Formula & Space group & System & Theory & Result & measured \\
\hline
chalcopyrite magnesium silicon arsenide & - & - & mBJ & effective mass of electrons 0.38 m_e & - \\
purple plague (AuAl$_2$) & Fm$\bar{3}$m, cubic & -0.75% uniaxial strain parallel to [001] & PBEsol & cell volume per atom 18.0 Å³/atom & unstrained AuAl2 (Fm-3m): volume = 18.00 Å³/atom (diffraction) \\
Zr$_3$HfO$_8$ & P$\bar{4}$2m, tetragonal & (001) biaxial strain, ε = -1% & HSE06@PBE & computed energy gap 6.22 eV & - \\
Ni$_8$GeSi$_7$ & Cm, monoclinic & - & PBEsol & computed energy gap 0.00 eV & - \\
Zn$_2$CdSeTe$_2$ & Cm, monoclinic & - & PBEsol & bulk modulus 51 GPa & - \\
NbTaCo6 & P4/mmm & - & PBE & formation energy per atom -0.18 eV per atom & - \\
HfZn$_2$GeO$_6$ & R3, rhombohedral & - & revPBE & directionally averaged hole effective mass (harmonic mean) 3.485 m_e & - \\
SnSeTe & P3m1 & -0.75% uniaxial strain along [1-100] & PBE+D3(BJ) & average transverse strain 0.267 % & - \\